DFT results

Li₂VNbO₆ (R3, #146)
functional: SevenNet-0 (machine-learned potential)
min. optical phonon freq. at Γ (imag. as negative): 127.3 1/cm

Pd₃Co₃GeSi₂ (P6̄, #174), no spin
functional: r2SCAN
calculated band gap: 0.00 eV

B33 ZrNi, -2.4% biaxial strain in the (001) plane
functional: PET-OMAD-S (machine-learned potential)
strain energy: 7.808 meV atom⁻¹
mean biaxial stress (tension positive): -3.274 GPa

Na₂NiO₂ (I4/mmm, #139)
functional: PBEsol
remark: not the ground state
atomic volume: 13.9 Å^3/atom
lab value: Na2NiO2 (Cmc21): volume = 11.84 Å³/atom (diffraction)

WMo5 (P2/m), -0.5% uniaxial strain along [100]
functional: EAM (force field)
atomic volume: 15.7 Å^3/atom

Li4OI2 (I4/mmm)
functional: PBEsol
atomic volume: 17.9 Å^3/atom

ScYAlN3 (P3m1)
functional: r2SCAN
elastic constant C13: 93.13 GPa
elastic constant C33: 296.1 GPa
elastic constant C44: 2.72 GPa

PtNi₃Si₈ (R3̄m, #166)
functional: MACE-MPA-0 (machine-learned potential)
atomic volume: 14.2 Å^3/atom

Sc₃InAl₃N₇ (I4mm, #107), +2.25% shear strain between [110] and [001]
functional: PBEsol
strain energy: 2.867 meV atom⁻¹
shear stress τ: 3.950 GPa

InTe, 2D sheet, -2% biaxial strain in its plane
functional: PBE
E_vac − E_CBM: 3.85 eV

Fe₃Pt (P4̄m2, #115)
functional: SevenNet-l3i5 (machine-learned potential)
remark: doubtful
E_f: -0.15 eV per atom

Ti2CoCu (P4/mmm), +6.75% shear strain between [100] and [001]
functional: PET-OMat-S (machine-learned potential)
strain energy: 8.406 meV atom⁻¹
shear stress τ: 3.150 GPa

Ge2Sb2S5 (Cm)
functional: LDA
calculated smallest direct gap: 0.356 eV

TiSiO₄ (Cmmm, #65)
functional: r2SCANh
calculated smallest direct gap: 2.328 eV

SnSiGe₂ (I4̄2d, #122)
functional: GFN1-xTB (tight binding)
min. optical phonon freq. at Γ (imag. as negative): 40.56 1/cm

K₂MgSnF₆ (C2/m, #12)
functional: PBE
remark: doubtful
min. optical phonon freq. at Γ (imag. as negative): -68.33 1/cm

TiO₂-II, +0.5% biaxial strain in the (010) plane
functional: PBEsol
calculated band gap: 2.57 eV
lab value: TiO2 (Pbcn): band gap = 3.18 eV (powder, nanostructure, valence-loss EELS and UV-VIS diffuse reflectance)

D023-ZrGa₃
functional: PBEsol
atomic volume: 16.7 Å^3/atom

C15 TiCo2 (Fd-3m), -1.5% uniaxial strain along [001]
functional: SevenNet-0 (machine-learned potential)
strain energy: 0.980 meV atom⁻¹
σ (uniaxial, tension positive): -1.713 GPa

GaAlSb₂ (Cm, #8), -1.6% uniaxial strain along [001]
functional: PBE
mh* (harmonic average over directions): 0.145 mₑ

rock-salt VN
functional: GFN1-xTB (tight binding)
arithmetic mean of the Voigt and Reuss shear moduli: 46.52 GPa
Young's modulus (Voigt–Reuss–Hill average): 127.1 GPa
elastic constant C11: 209.2 GPa
elastic constant C12: 133.2 GPa
elastic constant C44: 53.23 GPa
Poisson's ratio (Voigt–Reuss–Hill average): 0.366
lab value: shear modulus = 142 GPa (NaCl type), Young's modulus = 380 GPa (cubic, 298 K); VN (Fm-3m): C12 = 135 GPa (film, line-focus acoustic microscopy), C44 = 133 GPa (film, line-focus acoustic microscopy), Poisson's ratio = 0.256 (film, VRH average of measured elastic constants); VN (cubic, Fm-3m): C11 = 530 GPa (epitaxial single-crystal film on MgO(001), 1.2 um thick, SAW velocity directional variation)

GeSe₂, 2D sheet
functional: r2SCAN
remark: doubtful: the gap is so narrow that the bands may be inverted
electron band mass: 0.26 mₑ

Y₂C₂N₄O (C2/c, #15), -0.5% biaxial strain in the (001) plane
functional: HSE06@PBE
calculated smallest direct gap: 4.979 eV

In₂AlAs₂Sb (Imm2, #44)
functional: mBJ
calculated band gap: 0.75 eV